DFT results

Zr2HfSiO8 (I-4) by MACE-MPA-0+D3(BJ) (machine-learned potential) (remark: without LO-TO splitting) => highest-frequency Γ mode without LO–TO splitting 783 1/cm
CsI (Pm-3m), on the lattice of CsBr by PBE (remark: without LO-TO splitting) => highest-frequency Γ mode without LO–TO splitting 78 1/cm; vs measured: unstrained CsI (Pm-3m): highest zone-centre phonon = 63.7 cm⁻¹ (give or take 1.7)
In₃Y₂Cd₃ (P6̄m2, hexagonal) by PET-OMat-S (machine-learned potential) (remark: without LO-TO splitting) => highest-frequency Γ mode without LO–TO splitting 162 1/cm
B2 GaNi by PBEsol (remark: without LO-TO splitting) => highest-frequency Γ mode without LO–TO splitting 212 1/cm
AlNi (R3̄m, rhombohedral), +1.6% biaxial strain in the (0001) plane by LDA (remark: without LO-TO splitting) => highest-frequency Γ mode without LO–TO splitting 360 1/cm
NaLuTi2O6 (Amm2) by MACE-MPA-0 (machine-learned potential) (remark: without LO-TO splitting) => highest-frequency Γ mode without LO–TO splitting 799 1/cm
Al₂NP (P3m1, trigonal), -2% biaxial strain in the (11-20) plane by PET-OMAD-S (machine-learned potential) (remark: without LO-TO splitting) => highest-frequency Γ mode without LO–TO splitting 671 1/cm
Ba2Mn2Sb3Bi (I4mm) by PBE (remark: without LO-TO splitting) => highest-frequency Γ mode without LO–TO splitting 195 1/cm
Mg₄GeSiO₈ (I4̄, tetragonal) by rigid-ion Morse (force field) (remark: without LO-TO splitting) => highest-frequency Γ mode without LO–TO splitting 888 1/cm
In2GeSiO7 (Cm) by SevenNet-l3i5 (machine-learned potential) (remark: without LO-TO splitting) => highest-frequency Γ mode without LO–TO splitting 1031 1/cm
CoNb (Pm3̄m, cubic) by PBEsol (remark: without LO-TO splitting) => highest-frequency Γ mode without LO–TO splitting 183 1/cm
Al₃As₂Sb (P3m1, trigonal) by r2SCAN (remark: without LO-TO splitting) => highest-frequency Γ mode without LO–TO splitting 380 1/cm
SrSi2 (P4132), +2.25% biaxial strain in the (001) plane by PBE (remark: without LO-TO splitting) => highest-frequency Γ mode without LO–TO splitting 398 1/cm
NbBiSr₂O₆ (I4/m, tetragonal) by MACE-MPA-0 (machine-learned potential) (remark: without LO-TO splitting) => highest-frequency Γ mode without LO–TO splitting 713 1/cm
ZnPbSSe (R3m, rhombohedral), on the lattice of PbCdSSe by BLYP (remark: without LO-TO splitting) => highest-frequency Γ mode without LO–TO splitting 251 1/cm
rutile TiO2 (P42/mnm), +3% biaxial strain in the (100) plane by PBE (remark: without LO-TO splitting) => highest-frequency Γ mode without LO–TO splitting 744 1/cm; vs measured: unstrained TiO2 (rutile, P42/mnm): highest zone-centre phonon = 826 cm⁻¹ (single crystal, B2g mode)